At the PET-MAD-S 1.6 (machine-learned potential) level, Au2SnBi (Pmma) shows an energy relative to the ordered Pmmn structure of 19.97 meV per atom.

At the GLLB-SC level, cubic spinel zinc gallate (uniaxially strained by +1.6% along [001]) shows a calculated minimum direct band gap of 4.757 eV.

At the GW (G0W0 from r2SCAN) level, AgSr2LiP2 (Pmma) shows a calculated energy band gap of 1.20 eV.

According to B3LYP, CuAgSb2Se4 (Pmn21) has a calculated energy band gap of 1.61 eV.

According to r²SCAN, Fe3Pb4 (C2/m) has a ⟨d⟩ from the Pb site to its 5 NNs of 2.858 Å.

At the GGA-PBEsol level, ordered Mg0.2Hg0.8S (P63mc) (remark: doubtful: the gap is so narrow that the bands may be crossed or inverted) shows a calculated minimum direct band gap of 0.022 eV.

At the GGA-PBEsol level, TaWSi2 (R-3m) shows a formation enthalpy of 0.24 eV/atom.

At the DD-RSH-CAM level, C46H44N6O2 (P-1) shows a calculated minimum direct band gap of 1.792 eV.

According to r2SCAN+D3(BJ), ordered NiSe1.5S0.5 (C2/m) (C2/m configuration, 29% heteroatomic pairs) has a volume per atom of 17.2 Å³/atom.

According to WC, Fe (iron) (Fm-3m) (uniaxially strained by +0.5% along [111]) has an electronic density of states near the Fermi level (within about 0.2 eV) of 1.613 states/eV per atom, a Fermi velocity averaged over the Fermi surface of 3.773 10⁵ m/s and a degree of spin polarisation around EF of -9.25 %.

According to PET-OMat-S (machine-learned potential), rock-salt neptunium nitride has a K0 of 135 GPa.

At the HISS level, Ti6C (P-31m) shows a second-order elastic constant C33 of 325.7 GPa, a second-order elastic constant C44 of 99.39 GPa, an isotropic Poisson ratio (VRH) of 0.222, a longitudinal sound velocity vl (polycrystalline) of 8.013 km s⁻¹, a transverse wave speed cT in a polycrystalline solid of 4.792 km s⁻¹ and an elastic-constant Debye temperature TD of 633.3 K.

According to rVV10, HfZrVTe6 (Cm) (spins alternating (110) planes) has an electronic density of states near the Fermi level (within about 0.4 eV) of 0.558 states/eV per atom and a maximum atom-resolved spin moment of 1.625 μ_B.

At the LDA (VWN) level, a sheet of ordered MoS1.5Te0.5 shows a harmonic mean of the directional hole effective masses of 3.784 m₀.

According to r²SCAN, NiCoC2 (Pm) has a formation enthalpy of 0.65 eV/atom.

According to PBEsol+DMFT, TaTi4Ge5 (P4/mmm) has a largest lasting magnetic moment of any d shell in the paramagnetic regime of 0.139 μ_B, a maximum instantaneous local moment of a d shell of 1.617 μ_B and a m*/m_band of 1.130.

At the LDA level, C6Al2Cl10N2S4 (P-1) (at a pressure of 1.5 GPa) shows a volume per atom of 18.6 Å³/atom. When C6Al2Cl10N2S4 (P-1) at ambient pressure is measured, the volume is 22.63 Å³/atom (293 K, diffraction).

At the SCAN level, TiBi2SrO6 (R3) shows a harmonic mean of the directional hole effective masses of 2.616 m₀ and an optical transition energy (median) of 5.760 eV.

According to GGA-PBEsol, ordered Sc0.5Ga0.5N (P3m1) (at a pressure of 6 GPa) has a lowest q = 0 optical phonon frequency ν_opt (minus sign if imaginary) of 146.8 1/cm, a mean electronic dielectric constant ε∞ of 6.538, an orientationally averaged refractive index in the long-wavelength limit of 2.557 and a birefringence Δn (ne − no) of -0.031.

At the r²SCAN level, Al5NiNbTa (Pmm2) shows a formation enthalpy of -0.35 eV/atom.

According to vdW-DF3-opt2, ordered Ge0.5Si2.5N4 (I-4) has a formation enthalpy of -0.99 eV/atom.

At the GGA-PBEsol level, ordered MnAl0.5Ga0.5 (P4/mmm) shows a second-order elastic constant C12 of 119.0 GPa, a second-order elastic constant C13 of 118.0 GPa, a second-order elastic constant C33 of 172.1 GPa, a second-order elastic constant C44 of 120.6 GPa, a maximum atom-resolved spin moment of 2.381 μ_B and an isotropic Poisson ratio (VRH) of 0.264.

According to r²SCAN, ordered ZnSe0.2Te0.8 (Cm) (uniaxially strained by +1% along [001]) has a largest Te–ligand distance in the first coordination shell of 2.666 Å and an average Poisson strain of -0.225 %.

At the HSE06+D3(BJ) level, C23H12F3NO6Se4 (P-1) shows a calculated energy band gap of 1.81 eV.

According to r²SCAN, Ni3Mn3Sc5Mg (Imm2) has a net spin moment of 1.12 Bohr magnetons per atom.

According to LDA, GaTa2C MAX phase (P63/mmc) (at a pressure of 16 GPa) has an electronic density of states near the Fermi level (within about 0.2 eV) of 0.350 states/eV per atom.

At the GGA-PBEsol level, V3Rh3Co2 (Immm) (at 12 GPa) shows a cell parameter a of 3.521 Å, a unit cell dimension b of 3.643 Å, a c of 14.78 Å, a ρ_calc of 10.15 g/cm³, a nearest-neighbor distance averaged over all atoms of 2.464 Å and a distance from cobalt to the closest atom in its first coordination shell of 2.405 Å.

According to SevenNet-0 (machine-learned potential), Al4GaB3As8 (Cm) (remark: without LO-TO splitting) has a highest-frequency Γ mode without LO–TO splitting of 543 1/cm.

According to PBEsol+D3(BJ), Hg2Be2S3Te (P4mm) has an electronic density of states near the Fermi level (within about 0.2 eV) of 0.296 states/eV per atom.

According to r2SCAN+rVV10, Sn2GeMgSe4 (Pm) has a ⟨d⟩ from the Mg site to its 4 NNs of 2.694 Å.

According to r²SCAN, GeSi5 (P3m1) (uniaxially strained by +2.4% along [11-20]) has a cell parameter a of 3.860 Å, a c of 19.07 Å, a ρ_calc of 2.833 g/cm³, a nearest-neighbor distance averaged over all atoms of 2.366 Å, a distance from silicon to the closest atom in its first coordination shell of 2.360 Å and a largest Si–ligand distance in the first coordination shell of 2.418 Å.

According to PET-OMat-S+D3(BJ) (machine-learned potential), ordered Mg0.125Zn0.875S (I-42m) has a lowest q = 0 optical phonon frequency ν_opt (minus sign if imaginary) of 72.26 1/cm.